Computed values

rev-vdW-DF2 gives Ca3SeTe2 (Immm) a volume of 30.1 Å³ per atom.
PBEsol gives zircon-type LuPO4 (I41/amd) (+3% uniaxial strain along [001]) a volume of 11.5 Å³ per atom. Experiment gives unstrained LuPO4 (I41/amd) a volume of 11.44 Å³/atom (298 K, diffraction).
BLYP predicts that RbCdSbBr3Cl3 (P1) (+0.8% axial strain in the [100] direction) has a volume of 39.6 Å³ per atom.
r²SCAN gives RbScF2Cl2 (P4/mmm) a volume of 23.2 Å³ per atom.
MACE-MPA-0 (machine-learned potential) gives CsCd2BO3BrCl (R3) a volume of 28.9 Å³ per atom.
BEEF-vdW gives Co6CuRuAl4 (I4mm) a volume of 12.1 Å³ per atom.
r²SCAN gives GaAl2N2Sb (P21) a volume of 14.9 Å³ per atom.
r²SCAN gives BaPdSi3 (I4mm) a volume of 19.9 Å³ per atom.
PBEsol+D3(BJ) gives GeAlSbSe (P3m1) a volume of 25.5 Å³ per atom.
r²SCAN gives MoNbO4 (P-421m) a volume of 11.4 Å³ per atom.
BEEF-vdW gives MgZnSeS (Cc) a volume of 23.6 Å³ per atom.
HSE06 gives MgNi3Ag2 (P-3m1) a volume of 13.8 Å³ per atom.
rVV10 gives MoCl6 (P-31m) a volume of 24.6 Å³ per atom.
r²SCAN+SOC gives Nb6MoZn (I4/mmm) a volume of 17.3 Å³ per atom.
GFN1-xTB (tight binding) predicts that ordered Sn0.5Ge0.5 (R-3m) (pressure: 1 GPa) has a volume of 28.1 Å³ per atom.
r²SCAN predicts that Sr3Zn3BiAs2H3 (R3) (pressure: 7.5 GPa) has a volume of 17.6 Å³ per atom.
PBEsol+D4 gives AuIn3As2Te2 (P-4m2) (pressure: 6 GPa) a volume of 27.3 Å³ per atom.
r²SCAN+D4 gives AlAsO4 (I-4) a volume of 15.8 Å³ per atom. In experiments on AlAsO4 (P3121), the volume is 13.68 Å³/atom (diffraction).
PBEsol predicts that Ag3AsSe4 (P-43m) ((111) plane strained biaxially by -0.8%) has a volume of 25.1 Å³ per atom.
AM05 gives Hf2ZnN (P63/mmc) a volume of 15.2 Å³ per atom.
PBEsol gives Sr2GeO4 (I4/mmm) (+2% biaxial strain in the (001) plane) a volume of 13.3 Å³ per atom.
N12 gives NaAsS2 (C2/c) a volume of 22.1 Å³ per atom. Experimentally, NaAsS2 (P21/c) has a volume of 23.13 Å³/atom (diffraction).
mBEEF predicts that ordered Sc0.25Ga0.25Al0.5N (Pm) (pressure: 8 GPa) has a volume of 11.1 Å³ per atom.
MS2 predicts that ZrCuAl5 (P4/mmm) has a volume of 16.6 Å³ per atom.